Simulation summary

Q: What does HSE06+D3 give for scheelite lithium gadolinium fluoride?
A: The ε∞ is 2.24.

Task: estimate the r²SCAN result for celestine (SrSO4) [Pnma] (on the r2SCAN+rVV10 structure).
Answer: ε∞ 2.71

Task: estimate the B3LYP result for orthoferrite ytterbium ferrite.
Answer: ε∞ 5.40

Q: What does PBE0 give for rutile-type manganese(II) fluoride?
A: The ε∞ is 2.27.
Experimentally, it has an electronic permittivity of 2.25 (rutile, single crystal, along c, infrared reflectivity).

Q: What does r2SCANh give for scheelite-type barium tungstate?
A: The ε∞ is 3.17.

Task: estimate the r2SCAN+D3 result for beryllonite (NaBePO4) [P21/c].
Answer: ε∞ 2.45

Q: What does RPBE give for Be3Al2Si6O18 beryl?
A: The ε∞ is 2.53.

Q: What does r2SCAN+rVV10 give for α-tin monosulfide?
A: The ε∞ is 12.4.
In experiments on it, the electronic permittivity is 14 (single crystal, along c, 300 K, oscillator fit to polarised far-infrared reflectivity).

Task: estimate the r²SCAN result for Ba3MgSb2O9 [P6_3/mmc].
Answer: ε∞ 3.69

Q: What does PBE0 give for rock-salt cobalt(II) oxide?
A: The ε∞ is 4.87.
In experiments on it, the electronic permittivity is 5.3 (295 K).

Task: estimate the HSEsol result for Nd2Ti2O7 (neodymium dititanate) [P2_1].
Answer: ε∞ 4.74

Task: estimate the HSE06+D3 result for double perovskite Ca2AlNbO6.
Answer: ε∞ 4.00

Task: estimate the GGA-PBEsol result for rhombohedral boron carbide [R-3m].
Answer: ε∞ 8.38

Q: What does RPBE give for orthorhombic lanthanum gallate [Pnma]?
A: The ε∞ is 5.07.

Q: What does GGA-PBEsol give for scheelite-type PbWO4 [I41/a]?
A: The ε∞ is 5.05.
Measurements on it find an electronic permittivity of 4.3 (single crystal, in the basal plane, 293 K, infrared reflectivity oscillator fit).

Task: estimate the GGA-PBE result for BaHo2ZnO5 [Pnma].
Answer: ε∞ 4.54